Computed values

With GGA-PBE, we obtain for Zr2BC (R-3m) a formation energy of -0.7 eV/atom.

Calculations on θ-aluminum oxide (100) (C2/m) (11.6 Å film) with LDA yield an ionization potential of 7.4 eV.

With GGA-PBE, we obtain for the (100) surface of ScVSi2 (Pmn21) (5.4 Å film) a mean distance to the nearest neighbour of 2.493 Å, a distance between the film's outermost nuclei of 4.028 Å and a shortest distance between two atoms of 2.383 Å.

With r²SCAN, we obtain for a neutral As-on-P antisite (site 2 of 2) in In7P2As5 (R3m) (42-atom cell) a calculated widest gap near the Fermi level of 0.284 eV and a calculated gap between filled and empty levels of 0.284 eV.

With PW91, we obtain for a neutral C vacancy (site 4 of 5) in SnSi4C5 (P3m1) (30-atom cell, from the pure elements) (remark: doubtful: it includes the strain energy of another functional's geometry) a formation energy of 3.6 eV.

Calculations on Pt3HfSe4Te4 (P3m1) with rev-vdW-DF2 yield a volume of 24 Å³/atom.

Calculations on γ-germanium(IV) nitride (Fd-3m) with HSE06@PBE yield a calculated widest gap near the Fermi level of 3.106 eV and a calculated gap between filled and empty levels of 3.106 eV.

With PBE+rVV10L, we obtain for a film, in (10-11) orientation, of In (indium) (about 12 Å thick, with Sb for the outermost In) a density of states within about 0.2 eV of the Fermi level of 0.480 states/eV per atom.

Calculations on ordered Sn0.5Ge0.5O2 (100) (I-4m2) (7.8 Å film) with HSE06@PBE yield an electron affinity of 4.8 eV.

With r²SCAN, we obtain for NbSiC2 (10-10) (P6_3mc) (8.2 Å film) a density of states within about 0.2 eV of the Fermi level of 0.216 states/eV per atom.

With HSE06@PBE, we obtain for SnMgSSe (11-20) (R3m) (3.9 Å film) an ionization potential of 5.7 eV.

With SevenNet-l3i5 (machine-learned potential), we obtain for NiRuGe2 (001) (P2_1) (14.2 Å film) a surface energy of 1.5 J/m2.

With GGA-PBEsol, we obtain for Fe6PtNi (P-6m2) (remark: doubtful: it relaxed to a cell whose proportions differ from the given one's by over 8%) a formation energy of 0.0 eV/atom.

With r²SCAN, we obtain for neutral Ru_Y in Ru2YSi2 (I4/mmm) (25-atom cell) a mean outward shift of the defect site's first shell of neighbours of -0.006 Å and a largest shift of a host atom of 0.083 Å.

Calculations on Si_N (site 3 of 6) in ordered In0.5Ga0.5N (P3m1) (1 in 18) with GGA-PBEsol yield a net spin moment of the cell of 1.005 μB and a largest spin moment on one atom of 0.161 μB.

Calculations on rock-salt barium telluride (110) (Fm-3m) (19.7 Å film) with GGA-PBE yield an ionization potential of 3.7 eV. Experiment gives BaTe (cubic, Fm-3m) an ionisation energy of 4.8 eV (298 K, photoelectric threshold).

With GGA-PBE, we obtain for a (100) slab of MnAs (manganese arsenide) (Pnma) (8.1 Å film) a magnetic moment of 1.4 μB/atom.

Calculations on Mn_Ni in Cu2Ni (Fm-3m) (1 in 8) with r²SCAN (remark: doubtful: the moment doesn't fit the electron count, so bands are partly filled on this k-mesh) yield a net spin moment of the cell of 3.844 μB and a largest spin moment on one atom of 3.993 μB.

With GGA-PBE, we obtain for neutral Vac_In in AlInNSb (P3m1) (36-atom cell) a density of states within about 0.4 eV of the Fermi level of 0.196 states/eV per atom.

With PET-OMAD-S (machine-learned potential), we obtain for InSc2N3 (001) (Immm) (14.4 Å film) a surface energy of 2.7 J/m2.

Calculations on In_Ge in A15 V3Ge (Pm-3n) (1 in 8) with GGA-PBEsol (remark: doubtful) yield a density of states within about 0.4 eV of the Fermi level of 1.158 states/eV per atom.

With PET-OMat-S (machine-learned potential), we obtain for NbHf2N3 (001) (Immm) (4.7 Å film) a surface energy of 2.4 J/m2.

Calculations on AlInO3 (R3c) with GGA-PBEsol yield a shear modulus (Hill average) of 101.7 GPa, a Young's modulus (Hill average) of 257.6 GPa, an elastic constant C11 of 376.4 GPa, an elastic constant C12 of 157.2 GPa and an elastic constant C13 of 95.97 GPa.

Calculations on pyrite-type silicon diarsenide (Pa-3) with GGA-PBE yield a lattice constant a of 6.110 Å. Experiment gives SiAs2 (Pa-3) a = 6.023 Å (diffraction).